crystal, symmetry, case, functional, remark, result, measured
HfZr2TaSi4, Pmmm, -, PBEsol, -, volume per atom 17 Å³ per atom, -
Sr2SnTiO6, "P4/mmm, no. 123", -, PBE, doubtful, hole eff. mass (directional harmonic avg.) 1.130 m_0, -
CuCrSnS4, "Imma, no. 74", "+3% shear, axes [100] and [001]", PBEsol, -, average distance from each atom to its closest neighbor 2.330 Å; shortest Cr nearest-neighbour distance 2.366 Å; largest Cr–ligand distance in the first coordination shell 2.411 Å, -
GdGa2AlO6, R3, on the lattice of InGa2AlO6, PBEsol, -, max. atomic spin moment ms 6.778 Bohr magnetons, -
Cr2PBr2I, "Pmm2, no. 25", -, PET-OMat-S (machine-learned potential), doubtful: it includes the strain energy of another functional's geometry, ΔHf -0.4 eV per atom, -
antifluorite dilithium telluride, "Fm-3m, no. 225", -, vdW-DF-C09, without LO-TO splitting, highest phonon wavenumber at q = 0 (without LO–TO splitting) 319 cm^-1, -
Cs2RbMnF7, P4/mbm, -, PBE+U, -, a-axis length 8.459 Å; cell parameter along the c axis 6.298 Å, -
fcc Ir, Fm-3m, -, TPSS, -, volume per atom 14 Å³ per atom, volume = 14.15 Å³/atom (diffraction)
rock-salt vanadium(III) nitride, "Fm-3m, no. 225", -, PBEsol, doubtful: two programs disagree under PBEsol, Debye temperature from elastic wave velocities 849.9 K, "Debye temperature = 527 K (NaCl type, 298 K, diffraction, X-ray Debye-Waller factors)"
Ge2N2O, Cmc21, -, PBE, -, conduction-band effective mass 0.31 m_0, -
Pb2BiTaO6, "Amm2, no. 38", "(100)-plane biaxial strain: +3%, cell clamped out of plane", PBEsol, -, calculated energy gap 1.9 eV, -
calcite-type vanadium(III) borate, "R-3c, no. 167", under biaxial strain of +1% in the (0001) plane, MACE-MPA-0 (machine-learned potential), -, volume per atom 9 Å³ per atom, unstrained VBO3 (R-3c): volume = 8.64 Å³/atom (diffraction)
Cs2CdZnO3, Pc, +2% biaxial strain in the (100) plane, SevenNet-l3i5+D3(BJ) (machine-learned potential), -, strain energy 4.766 meV/atom; average of the two in-plane principal stresses (tension taken as positive) 1.932 GPa, -
Ni3Fe, "Fm-3m, no. 225", -, MEAM (force field), -, volume per atom 11 Å³ per atom, Ni3Fe (Pm-3m): volume = 11.14 Å³/atom (diffraction)
ordered GaAs0.75P0.25, "P-43m, no. 215", at the lattice parameters of In4As3P, PET-OMat-S+D3(BJ) (machine-learned potential), -, lowest zone-centre optic mode frequency (negative when imaginary) 80.94 cm^-1, -
L12 LaPd3, -, under biaxial strain of -3% in the (001) plane, r²SCAN, -, lowest zone-centre optic mode frequency (negative when imaginary) 90.38 cm^-1, -
Cu3Au-type Pt3Zn, -, -, PBEsol, -, elastic tensor component C44 111.4 GPa; Poisson's ratio (Hill) 0.349; isotropic aggregate VP 4.375 km/s; S-wave velocity of the polycrystalline material 2.104 km/s; Debye temperature from elastic wave velocities 288.5 K, -
disilicon dinitride oxide, "Cmc2_1, no. 36", "(100)-plane biaxial strain: +2%, cell clamped out of plane", r²SCAN, -, strain energy 9.703 meV/atom; average of the two in-plane principal stresses (tension taken as positive) 6.885 GPa, -
TiO2, Fm-3m, on the lattice of ZrO2, PBE, -, lowest zone-centre optic mode frequency (negative when imaginary) -259.7 cm^-1, -
ordered Zr0.5Hf0.5N, "P4/mmm, no. 123", -, revPBE, -, density of states N(E) averaged over approximately EF ± 0.2 eV 0.301 states/eV per atom; Fermi velocity averaged over the Fermi surface 10.38 10⁵ m/s, -
calcite-type gallium orthoborate, "R-3c, no. 167", under biaxial strain of +3% in the (0001) plane, MACE-MPA-0 (machine-learned potential), -, strain energy 22.39 meV/atom; average of the two in-plane principal stresses (tension taken as positive) 12.69 GPa, -
CaIn2ZrO6, "R32, no. 155", -, MACE-MPA-0 (machine-learned potential), -, ΔHf -2.3 eV per atom, -
YSc2N3, "P-3m1, no. 164", -, PBEsol, doubtful, elastic tensor component C44 145.9 GPa; Poisson's ratio (Hill) 0.200; isotropic aggregate VP 8.804 km/s; S-wave velocity of the polycrystalline material 5.389 km/s; Debye temperature from elastic wave velocities 769.3 K, -
ZrHf2S6, -, two-dimensional (2D) nanosheet, vdW-DF-cx, -, hole eff. mass (directional harmonic avg.) 0.245 m_0, -